GaInAs<sub>2</sub> (R-3m) was studied in DFT-PBEsol, where its phonon-limited resistivity at 300 K equals 29.9 μΩ cm.

Ta4WNb (P4/mmm) was studied in DFT-PBEsol, where its phonon-limited resistivity at 300 K equals 13.6 μΩ cm.

NbAl<sub>5</sub> (Cm) was studied in DFT-PBEsol, where its phonon-limited resistivity at 300 K equals 15.4 μΩ cm.

Within DFT-r2SCAN, V<sub>3</sub>Ru (Fm-3m) is found to have a phonon-limited resistivity at 300 K of 8.2 μΩ cm.

Within DFT-r2SCAN, Sc2ZrAl6 (P6/mmm) is found to have a phonon-limited resistivity at 300 K of 14.4 μΩ cm.

Within DFT-PBEsol, AgIn<sub>2</sub> (Fm-3m) is found to have a phonon-limited resistivity at 300 K of 7.5 μΩ cm.

Within DFT-PBEsol, SrMg<sub>3</sub>La<sub>2</sub> (P4/mmm) is found to have a phonon-limited resistivity at 300 K of 73.6 μΩ cm.

Within DFT-r2SCAN, NiCo2SiGe (P-6m2) (at 6 GPa) is found to have a phonon-limited resistivity at 300 K of 15.8 μΩ cm.

Within DFT-PBEsol, TiCd<sub>2</sub>Sn (P4/mmm) is found to have a phonon-limited resistivity at 300 K of 14.8 μΩ cm.

Mo<sub>5</sub>CuAl<sub>2</sub> (P-4m2) was studied in DFT-PBEsol, where its phonon-limited resistivity at 300 K equals 111.8 μΩ cm.

WNb<sub>2</sub>Mo<sub>3</sub> (P4/mmm) was studied in DFT-PBEsol, where its phonon-limited resistivity at 300 K equals 4.6 μΩ cm.

Nb<sub>2</sub>V<sub>2</sub>CN<sub>3</sub> (P2/m) was studied in DFT-PBEsol, where its phonon-limited resistivity at 300 K equals 29.4 μΩ cm.

Within DFT-r2SCAN, Ir7Cu (Fm-3m) is found to have a phonon-limited resistivity at 300 K of 13.9 μΩ cm.

ditungsten nitride (W<sub>2</sub>N) (Pnnm) was studied in DFT-r2SCAN, where its phonon-limited resistivity at 300 K equals 38.9 μΩ cm. Experimentally, W2N (β, Fm-3m) has a resistivity of 71 μΩ cm (298 K).

Within DFT-PBEsol, Rh<sub>2</sub>PdZn<sub>3</sub> (P4/mmm) is found to have a phonon-limited resistivity at 300 K of 5.3 μΩ cm.

Lu2WMo (P4mm) (on the lattice of Sc2WMo) was studied in DFT-r2SCAN, where its phonon-limited resistivity at 300 K equals 22.2 μΩ cm.

Within DFT-r2SCAN, LaRu2RhB2 (Cmmm) is found to have a phonon-limited resistivity at 300 K of 28.0 μΩ cm.

Zr2CS MAX phase (P63/mmc) (-3% biaxial strain in the (10-10) plane) was studied in DFT-PBEsol, where its phonon-limited resistivity at 300 K equals 13.4 μΩ cm. When unstrained Zr2CS (211 MAX phase, hexagonal, P63/mmc) is measured, the resistivity is 176 μΩ cm (ceramic, 99.2% dense, 293.15 K, four-probe).

Within DFT-PBEsol, HfPt<sub>2</sub>Cu (I4/mmm) is found to have a phonon-limited resistivity at 300 K of 9.0 μΩ cm.

Within DFT-PBEsol, HfAg<sub>5</sub> (P-62m) is found to have a phonon-limited resistivity at 300 K of 20.0 μΩ cm.

Within DFT-r2SCAN, WMo (Cmmm) is found to have a phonon-limited resistivity at 300 K of 5.3 μΩ cm.

Within DFT-r2SCAN, Hf<sub>3</sub>In<sub>2</sub>Al (P4/mmm) is found to have a phonon-limited resistivity at 300 K of 16.5 μΩ cm.

LaIrGe (I4<sub>1</sub>md) was studied in DFT-PBEsol, where its phonon-limited resistivity at 300 K equals 115.9 μΩ cm.

Within DFT-PBEsol, HfTi<sub>3</sub>Cu<sub>2</sub> (P4mm) is found to have a phonon-limited resistivity at 300 K of 35.2 μΩ cm.